First-principles data

We ran r²SCAN on tetragonal CoNiAl2 in P4/mmm, #123 and found that its V/N is 11.5 Å^3/atom.
We ran GGA-PBEsol on NiAl3 in R-3m and found that its V/N is 14.2 Å^3/atom.
We ran SevenNet-l3i5 (machine-learned potential) on FeTeS in Pmn21 and found that its V/N is 17.0 Å^3/atom.
We ran EAM (force field) on L10 AgPd and found that its V/N is 15.7 Å^3/atom.
We ran r2SCAN+rVV10 on Mn3Ir in P63/mmc and found that its V/N is 11.3 Å^3/atom.
When trigonal PtS2 in P-3m1, #164 is calculated with PET-OMat-S+D3(BJ) (machine-learned potential), the V/N is 17.2 Å^3/atom. As measured, PtS2 (P-3m1) has a volume of 18.26 Å³/atom (diffraction).
When monoclinic BiSbSeTe2 in C2/m, #12 is calculated with PBE+D3(BJ), the V/N is 30.7 Å^3/atom.
When orthorhombic ScTaGa2As2 in F222, #22 is calculated with GGA-PBE, the V/N is 17.3 Å^3/atom.
We ran GGA-PBE on cubic MnRe3Ni8In4 in Pm-3m, #221 and found that its V/N is 14.1 Å^3/atom.
When trigonal GeSiCSn in P3m1, #156 is calculated with GGA-PBEsol, the V/N is 18.4 Å^3/atom.
We ran SevenNet-0 (machine-learned potential) on trigonal BeZn2SSe2 in P3m1, #156 and found that its V/N is 20.6 Å^3/atom.
When trigonal PbGeCl6 in P312, #149 is calculated with MACE-MPA-0+D3(BJ) (machine-learned potential), the V/N is 31.4 Å^3/atom.
We ran GGA-PBEsol on trigonal Cs2GeF6 in P-3m1, #164 and found that its V/N is 17.9 Å^3/atom. In the lab, Cs2GeF6 (Fm-3m) shows a volume of 20.18 Å³/atom (diffraction).
We ran SevenNet-l3i5 (machine-learned potential) on rhombohedral GdY2Fe9 in R3m, #160 and found that its V/N is 15.4 Å^3/atom.
When In2GaAsP2 in Cc is calculated with GGA-PBEsol, the V/N is 24.3 Å^3/atom.
We ran PBE+D3(BJ) on tetragonal Hf3ZrO8 in I-42m, #121 and found that its V/N is 11.2 Å^3/atom.
When vacancy-ordered double perovskite Cs2PbCl6 in Fm-3m is calculated with PET-OMAD-S+D3(BJ) (machine-learned potential), the V/N is 28.9 Å^3/atom. Experimentally, Cs2PbCl6 (Fm-3m) has a volume of 31.39 Å³/atom (diffraction).
When cubic perovskite CsSrF3 is calculated with PET-MAD-S 1.6 (machine-learned potential), the V/N is 21.6 Å^3/atom.
When cubic Ba6N2AsP in Fm-3m, #225 is calculated with vdW-DF-cx, the V/N is 30.5 Å^3/atom.
We ran GGA-PBEsol on hexagonal RuIr in P-6m2, #187 and found that its V/N is 13.7 Å^3/atom.
When RhO2 in P42/mnm is calculated with optB88-vdW, the V/N is 10.7 Å^3/atom.
When hexagonal Ag3Ge in P-6m2, #187 is calculated with DFT-LDA, the V/N is 16.3 Å^3/atom.
We ran DFT-LDA on spinel CdIn2O4 in Fd-3m and found that its V/N is 13.7 Å^3/atom. Experiment gives CdIn2O4 (Fd-3m) a volume of 13.75 Å³/atom (diffraction).
We ran PET-MAD-S 1.6+D3(BJ) (machine-learned potential) on tetragonal SrTiO3 in P4mm, #99 and found that its V/N is 11.8 Å^3/atom. Measurements on SrTiO3 (Pm-3m) find a volume of 11.91 Å³/atom (diffraction).